First-principles data

* Sc3AlO6 (space group Cm), under uniaxial strain of -0.8% in the [010] direction: PBE volume 11.5 Å³/atom
* Mo2S3Te (space group P3m1), under uniaxial strain of -1.5% in the [0001] direction: PBE+D3(BJ) energy relative to the unstrained cell 1.176 meV/atom, uniaxial stress, positive in tension -1.183 GPa
* trirutile NiTa2O6, FM state: LDA (VWN) net moment 0.22 μB/atom
* InPO4 (space group P3121): r2SCAN volume 13.7 Å³/atom; vs experimental value: InPO4 (Cmcm): volume = 11.75 Å³/atom (diffraction)
* Ag2TaNbO6 (space group R3), biaxially strained by -1% in the (0001) plane: PBEsol volume 11.9 Å³/atom
* HfSnO4 (space group Cmmm), -2.4% uniaxial strain along [001]: optB88-vdW calculated smallest direct gap 2.573 eV
* GaAl4BN6 (space group P3m1): HSE06 calculated band gap 4.79 eV
* Mn3RhN (space group Pm-3m), at 6 GPa: PBE density of states within about 0.2 eV of the Fermi level 1.337 states/eV per atom